DFT results

Crystal & Space group & Case & experiment & Functional & Remark & Volume [Å³/atom] \\
\hline
CaIrLaPt & #38 & - & - & GGA-PBEsol & - & 23 \\
CoIrSi & #194 & - & - & GGA-PBEsol & - & 12 \\
N$_{2}$TaW & #187 & (0001) in-plane biaxial strain of -2.4% & - & r²SCAN & - & 10 \\
C$_{4}$H$_{12}$I$_{4}$N$_{2}$ & #2 & - & volume 14.74 Å³/atom (295 K, diffraction) & PET-OMAD-S (machine-learned potential) & doubtful: it relaxed to a cell whose proportions differ from the given one's by over 8% & 15 \\
C15 Au$_{2}$Pb & - & (001) in-plane biaxial strain of -0.5% & unstrained Au2Pb (Fd-3m): volume 20.75 Å³/atom (diffraction) & LDA & - & 20 \\
O$_{5}$Pr$_{2}$S$_{2}$Zr$_{2}$ & #139 & - & - & GGA-PBEsol & - & 17 \\
S$_{2}$Se$_{2}$SnZr & #81 & - & - & r²SCAN & - & 31 \\
Al$_{3}$Co$_{2}$Cu & #123 & (100) in-plane biaxial strain of -0.75% & - & HSE & - & 12 \\
BaGe$_{2}$PdRh & #22 & F222 site ordering & - & r²SCAN & - & 22 \\
Zr2Mo3Ni & R-3m & - & - & rVV10 & - & 18 \\
CN$_{5}$Zr$_{6}$ & #12 & ε_[010] = -1%, uniaxial & - & GGA-PBEsol & - & 12 \\
Cr3Fe & Cmcm & -0.8% biaxial strain in the (001) plane & - & r²SCAN & - & 11 \\